Simulation summary

With r²SCAN+rVV10, we obtain for tetragonal BaLa5AlSnO2 (P4/mmm, no. 123) a K0 of 67 GPa. Experimentally, Ca3GeO (Imma) has an optical gap of 0.8 eV (from a Tauc plot for a direct gap, at room temperature, by diffuse reflectance, on a pressed powder). With HSE, we obtain for orthorhombic antiperovskite Ca3GeO (Pnma, no. 62) a theoretical minimum direct band gap of 0.68 eV. Experiment gives Zn2TiO4 (P4122) a volume of 10.81 Å³/atom (diffraction). With r²SCAN, we obtain for tetragonal Zn2TiO4 a V/N of 10.8 A^3/atom. Calculations on trigonal Hf12Ga4Sn5B12 (P321, no. 150) with r²SCAN yield a V/N of 15.0 A^3/atom. Calculations on monoclinic Ag7CuAl7BTe16 (P2, no. 3) with HSEsol yield a formation energy from the elements of -0.34 eV/atom. Calculations on Mn5AlB6 (Pmmm) with r²SCAN yield a net magnetic moment μ of 0.00 μB/atom. Calculations on orthorhombic BaSi (Cmcm, no. 63) with r²SCAN yield a K0 of 35 GPa. With RPBE, we obtain for a (511)-oriented surface of orthorhombic FeCo2Ni2 (Cmmm, no. 65) (remark: on (511), next to Fe and Ni) a final-state energy EFS for H2 dissociation (adjacent fragments, RPBE) of -0.84 eV. With r²SCAN+rVV10, we obtain for In2S (P63/mmc) a net magnetic moment μ of 0.00 μB/atom. With r²SCAN, we obtain for the (01-12) surface of Pt3Ga2Si4 (P-3m1) a workfunction of 4.83 eV. Calculations on triclinic KNaPd2P4 (P-1, no. 2) with r²SCAN yield a theoretical Eg of 0.83 eV. Calculations on orthorhombic RaHfN2 (Cmce, no. 64) with r²SCAN+rVV10 yield a density of 8.64 g/cc, an energy relative to competing phases of 134 meV atom⁻¹ and a cohesive energy of 5.89 eV/atom. Calculations on monoclinic Ni9V2O12 (C2/m, no. 12) with r²SCAN+U yield a highest magnetic moment on any atom of 1.66 μB, a magnetization of 0.32 T and a ferromagnetic stabilization energy relative to the lowest competing magnetic order of -63 meV per magnetic atom. Calculations on trigonal Mg13Cu15Be5 (P3m1, no. 156) with GGA-PBEsol yield a density of 4.73 g/cc, an energy relative to competing phases of 29 meV atom⁻¹ and a density of states at the Fermi level of 0.32 per eV per atom. Calculations on H_i in orthorhombic Sc4MgSb4Te (Immm, no. 71) with r²SCAN+rVV10 yield a binding energy (BE) of one additional H atom of -0.82 eV, a change in cell volume induced by one extra hydrogen atom of 1.8 Å^3 and a change in total magnetization of the cell upon insertion of one H atom of 0.00 μB. With r²SCAN, we obtain for spinel MnCr2S4 a shear modulus of 37 GPa and a Young's modulus E of 97 GPa.